Computed values

PET-OMAD-S (machine-learned potential) run on Ruddlesden-Popper Ba2SnO4 (space group I4/mmm, no. 139) (remark: without LO-TO splitting) finished: ω_max(Γ) = 592 cm^-1
DFT-r2SCAN run on ceria (CeO2) (space group Fm-3m), -2% biaxial strain in the (001) plane (remark: without LO-TO splitting) finished: ω_max(Γ) = 470 cm^-1; vs expt.: unstrained CeO2 (fluorite, Fm-3m): highest zone-centre phonon 465 cm⁻¹
PET-MAD-S 1.6 (machine-learned potential) run on Ge1 Ru1 Si1 (space group P4/nmm, no. 129) (remark: without LO-TO splitting) finished: ω_max(Γ) = 417 cm^-1
PET-OMAD-S (machine-learned potential) run on antiperovskite La3InN (space group Pm-3m) (remark: without LO-TO splitting) finished: ω_max(Γ) = 185 cm^-1
DFT-PBEsol run on zinc blende CdS (space group F-43m, no. 216), at 1 GPa (remark: without LO-TO splitting) finished: ω_max(Γ) = 242 cm^-1; vs expt.: CdS (F-43m): highest zone-centre phonon 246 cm⁻¹ (film, 4.1 nm, 100 K, in situ resonant Raman)
PET-OMAD-S (machine-learned potential) run on rock salt NaCl (space group Fm-3m, no. 225), at 4 GPa (remark: without LO-TO splitting) finished: ω_max(Γ) = 219 cm^-1; vs expt.: NaCl (Fm-3m): highest zone-centre phonon 164 cm⁻¹ (film, far-infrared transmission)
DFT-PBE run on antiperovskite Sc3InN (space group Pm-3m) (remark: without LO-TO splitting) finished: ω_max(Γ) = 459 cm^-1
DFT-PBEsol run on cubic Laves phase YRh2 (remark: without LO-TO splitting) finished: ω_max(Γ) = 273 cm^-1
rev-vdW-DF2 run on Ta1 W3 (space group Cmmm, no. 65) (remark: without LO-TO splitting) finished: ω_max(Γ) = 210 cm^-1
DFT-PBEsol run on rutile-type IrO2 (remark: without LO-TO splitting) finished: ω_max(Γ) = 758 cm^-1; vs expt.: highest zone-centre phonon 752 cm⁻¹ (rutile, A1g, highest of Raman-active modes only, Raman scattering)
EAM (force field) run on Al4 Cu1 Ti1 (space group I4/mmm, no. 139) (remark: without LO-TO splitting) finished: ω_max(Γ) = 331 cm^-1
DFT-PBEsol run on Cd1 Ge1 La1 (space group P63mc, no. 186) (remark: without LO-TO splitting) finished: ω_max(Γ) = 214 cm^-1